Al4As3P (P-43m); GFN1-xTB (tight binding); shear modulus (VRH average) 30.42 GPa; aggregate Young's modulus Y (VRH) 79.48 GPa; C11 94.39 GPa; C12 55.45 GPa; C44 41.03 GPa
CuInW₂O₈ (#15), +1% (001) biaxial strain, out-of-plane dimension fixed; PET-OMAD-S (machine-learned potential); strain energy per atom 1.680 meV atom⁻¹; direction-averaged in-plane stress σip (positive for tension) 2.314 GPa
HgTe (#154), (0001) biaxial strain, ε = -1%; PBE; electron effective mass m* 0.53 mₑ; vs expt.: unstrained HgTe (zincblende, F-43m): electron mass 0.028 m_e
Li₂GaAlO₄ (#12), (001) biaxial strain, ε = +3%; r²SCAN; average volume per atom 8.8 Å^3/atom
BaFe2P2 (I4/mmm); revPBE; average volume per atom 18.4 Å^3/atom; vs expt.: volume 18.35 Å³/atom (diffraction)
Ga₃P₂N (#9); PBE; cell length a 6.340 Å; lattice parameter b 11.02 Å; cell length c 6.295 Å; density 4.550 g/cc; mean nearest-neighbor separation 2.123 Å; conventional unit-cell parameter β 108.9 °
Hg₂ZnTe₃ (#5); RPBE+D3; computed lowest direct band-gap energy E_dir 0.895 eV
Ti (Im-3m), at 10 GPa; WC; density of states within about 0.2 eV of the Fermi energy 2.037 states/eV per atom; average electron speed at the Fermi level 3.252 10⁵ m/s